Simulation summary

r²SCAN+rVV10 predicts that CdSnAs2 (Pbam) has a magnetic moment per atom of 0.00 μ_B/atom.
In the lab, MoO3 (Pnma) shows a volume of 12.69 Å³/atom (diffraction). DFT-PBEsol gives epsilon-molybdenum trioxide an atomic volume of 13.8 Å³ per atom.
r²SCAN+rVV10 predicts that Zr15Ag2Hg2Sb (R-3c) has a bulk modulus B of 111 GPa.
r²SCAN+rVV10 gives Bi4Sc5Te (I4/m, no. 87) a computed band-gap energy of 0.00 eV.
DFT (r2SCAN) predicts that Zn2Tl3KB4O10 (P1, no. 1) has a magnetic moment per atom of 0.00 μ_B/atom.
DFT (r2SCAN) predicts that silicon monoselenide (Pnma, no. 62) (nonmagnetic calculation) has a computed band-gap energy of 0.60 eV.
r²SCAN+rVV10 predicts that AlIn2Tl3Se6(110) (I4/mcm, no. 140) has a surface formation energy of 0.29 J m-2.
r²SCAN+rVV10 predicts that Ir9La4B2(01-11) (P-3m1, no. 164) has a surface formation energy of 2.22 J m-2.